At the r2SCAN level, MgPt2Ni (space group P4/mmm, no. 123) (magnetic moments reversed on every other (001) plane) shows a net magnetic moment μ of 0.00 μB per atom.
According to vdW-DF-cx, BaLaMn2S5 (space group P4/mmm) (+1.5% biaxial strain in the (001) plane) has a net magnetic moment μ of 0.96 μB per atom.
According to r2SCAN, VFe6Ni7 (space group P4/mmm, no. 123) has a net magnetic moment μ of 1.48 μB per atom.
According to r2SCAN, FeCo2B (space group Pnma) (-0.5% biaxial strain in the (100) plane) has a net magnetic moment μ of 1.34 μB per atom.
In experiments on unstrained BaFeO3 (cubic perovskite, Pm-3m), the saturation moment per atom is 0.7 μB (powder, in a saturating field, magnetisation). According to SCAN, cubic BaFeO3 (+2.4% axial strain in the [111] direction) has a net magnetic moment μ of 0.80 μB per atom.
At the PBEsol level, VCuZn2 (space group P4/mmm) (remark: not the ground state) shows a net magnetic moment μ of 0.26 μB per atom.
According to PBEsol+SOC, B2 NiMn (space group Pm-3m) (+2% uniaxial strain along [001], other dimensions held) has a net magnetic moment μ of 2.16 μB per atom.
According to r2SCAN, MgMnGe (space group P4/nmm, no. 129) has a net magnetic moment μ of 1.16 μB per atom.
According to PBEsol, CoGaGe (space group P4/nmm, no. 129) (under biaxial strain of +2.4% in the (001) plane) has a net magnetic moment μ of 0.18 μB per atom.
According to LDA+U, monoclinic FeNbO4 (space group P2/c) (-1% biaxial strain in the (001) plane) has a net magnetic moment μ of 0.83 μB per atom.
According to PBEsol, Ag2Cr3NbS8 (space group R-3m, no. 166) (++− spin pattern) has a net magnetic moment μ of 0.21 μB per atom.
At the r2SCAN-L level, Ta2TiO6 (space group C2/m) (C2/m order with 67% unlike pairs) shows a net magnetic moment μ of 0.21 μB per atom.
According to PBEsol, NiAl2 (space group Fm-3m, no. 225) (in the unit cell of PdAl2) has a net magnetic moment μ of 0.00 μB per atom.
At the HSE06 level, TiVO4 (space group I-4m2) shows a net magnetic moment μ of 0.17 μB per atom.
According to r2SCAN, NdZnAl (space group P-62m, no. 189) has a net magnetic moment μ of 1.28 μB per atom.
According to PBEsol, HfZrTi2V2Ru2 (space group P-4m2) (on the lattice of HfZrTi2Mn2Ru2) has a net magnetic moment μ of 0.34 μB per atom.
At the HSE06 level, BaMoSe3 (space group P63/mmc) (at 2 GPa) shows a net magnetic moment μ of 0.32 μB per atom.
According to HSE06, Ba3Mn2S6 (space group I4/mmm, no. 139) (magnetic moments reversed on every other (100) plane) has a net magnetic moment μ of 0.00 μB per atom.
At the PBEsol level, Mn6ZnSnN2 (space group P4/mmm, no. 123) (+3% uniaxial deformation along [100], cell otherwise fixed) shows a net magnetic moment μ of 0.64 μB per atom.
At the PBEsol level, Ni2CoPb (space group F-43m, no. 216) (remark: doubtful) shows a net magnetic moment μ of 0.25 μB per atom.
At the vdW-DF2 level, AgNi2IO6 (space group R3, no. 146) (remark: not the ground state) shows a net magnetic moment μ of 0.40 μB per atom.
At the LDA level, RuCo3GeSi3 (space group R3, no. 146) shows a net magnetic moment μ of 0.07 μB per atom.
In the lab, NbCo3 (C15, Fd-3m) shows a saturation moment per atom of 0.128 μB. According to WC, NbCo3 (space group I4/mmm, no. 139) has a net magnetic moment μ of 0.46 μB per atom.
At the PBEsol level, Ba2CuOsO6 (space group I4/m, no. 87) (under biaxial strain of -3% in the (001) plane) shows a net magnetic moment μ of 0.11 μB per atom.